With GGA-PBE, we obtain for monoclinic CsRbCa₂Y₂Te₆ [C2/m, no. 12] (2/2 superlattice) a volume per atom of 41.3 Å3/atom. With GGA-PBEsol, we obtain for Co2NiPdGeSi3 [Pm] (2 + 2 superlattice) a volume per atom of 12.6 Å3/atom. With PW91, we obtain for FeNiB2 [Amm2] a density of states within about 0.4 eV of the Fermi energy of 0.431 states/eV per atom, a near-EF spin polarization of -2.04 % and a maximum atom-resolved spin moment of 1.014 μB. Calculations on monoclinic Cd₃ZnS₂TeSe [Pm, no. 6] (1/1 superlattice) with PET-MAD-S 1.6 (machine-learned potential) yield a volume per atom of 26.9 Å3/atom. With PBE+D3(BJ), we obtain for a nanosheet of ordered In₀.₅Ga₀.₅O (two monolayers in the same orientation, oxygen above oxygen) a unit cell dimension a of 3.250 Å, a mean nearest-neighbour distance of 2.038 Å, a thickness d from the bottommost to the topmost atom of 11.64 Å and a centre-to-centre interlayer spacing of 7.405 Å. With PBE+D3(BJ), we obtain for trigonal NaCuIn₂I₈ [P3m1, no. 156] (2/2 superlattice) a magnetic moment per atom of 0.02 μ_B/atom. With PBE+D3(BJ), we obtain for a nanosheet of ScGaS₃ (two monolayers in the same orientation, sulfur above sulfur) (remark: doubtful: the k-mesh, or the interpolation on it, may be too coarse) a vacuum work function of 3.86 eV. As measured, BaZrO3 (Pm-3m) has a band gap of 4.8 eV (cubic perovskite, powder, UV-visible spectroscopy). Calculations on cubic barium zirconium oxide with GLLB-SC yield a calculated bandgap of 6.19 eV.